First-principles data

Formula; Symmetry; System; Method; Remark; Result; measured
ordered Ta0.5Nb0.5Al3; C2/m; neutral Ta-on-Al antisite (Ta_{Al}) (next to 8 Al, 3 Nb and 1 Ta), 24-site supercell, all Δμ = 0 relative to the elemental phases; PBE; doubtful: it includes the strain energy of another functional's geometry; defect formation enthalpy ΔHf 1.89 eV; -
MnCu; R-3m; -; PBE; not the ground state; magnetic moment 1.38 μB per atom; -
double perovskite La2MgO6Ti(0 1 0) surface; -; 11.1 Å slab; PBEsol; -; ionization potential (IP) 5.79 eV; -
B2 CoFe(1 1 0) surface; Pm-3m; 9.9 Å slab; PBE; -; work function φ 4.84 eV; -
LiMgSn; F-43m; -; PBEsol; -; "length of lattice vector a 6.357 angstrom; density 3.877 g/cm³; average nearest-neighbor distance ⟨dNN⟩ 2.753 angstrom; shortest interatomic distance d_min 2.753 angstrom"; -
ordered In0.25Ga0.75N; P63mc; neutral interstitial N (N_{i}), supercell of 48 atoms; HSE06; doubtful; calculated largest spacing between adjacent energy levels near the Fermi level 1.421 eV; In0.25Ga0.75N (alloy, wurtzite, P63mc): band gap = 2.71 eV (film, spectroscopic ellipsometry)
rock salt InN(0 0 1) surface; Fm-3m; 7.0 Å slab; PBE; doubtful; density of states N(E) averaged over approximately EF ± 0.2 eV 0.121 states/eV per atom; -
wurtzite CSn(11-20) surface; -; H-terminated 7.1 Å slab; PBE+D3(BJ); -; ionization potential (IP) 4.71 eV; -
rhombohedral Al4C3(11-20) surface; -; 8.3 Å slab; B3LYP; -; ionization potential (IP) 5.23 eV; -
MoTaW; Fmm2; -; PBE; -; formation energy from the elements -0.08 eV/atom; -
TaW(0 1 0) surface; Cmme; 9.2 Å slab; r²SCAN; -; "average nearest-neighbor distance ⟨dNN⟩ 2.738 angstrom; vertical distance between the film's topmost and bottommost nuclei 6.933 angstrom; shortest interatomic distance d_min 2.682 angstrom"; -
Sb2Se2Te; R3m; Bi substituting for Te (Bi_{Te}), doped at 1 in 7, biaxially strained by +3% in the (0001) plane; PBE+D3(BJ); -; "length of lattice vector a 4.230 angstrom; lattice parameter c 27.70 angstrom; average distance from the impurity site to the 3 nearest atoms 3.052 angstrom; relative variation of the volume per atom -0.661 %"; -
AlH3; Pnnm; (010) surface, 3.7 Å film; PBEsol; -; calculated Eg (direct) 3.166 eV; bulk AlH3 (R-3c): optical gap = 3.72 eV (powder, UV-vis diffuse reflectance absorption edge)
chalcopyrite CuInSe2; I-42d; (110) surface, 10.2 Å film; PBEsol; -; electron affinity χ 4.48 eV; CuInSe2 (I-42d): electron affinity = 4.58 eV
CaIrO3; Cmcm; -; PBEsol; -; "length of lattice vector a 3.181 angstrom; lattice constant b 9.700 angstrom; lattice parameter c 7.269 angstrom"; a = 3.136, b = 9.883, c = 7.299 Å (293 K, diffraction, on the paper's own axes)
AlGaInN3(0 1 0) surface; Cm; 9.7 Å slab; PBE+D3(BJ); -; electron affinity χ 4.22 eV; -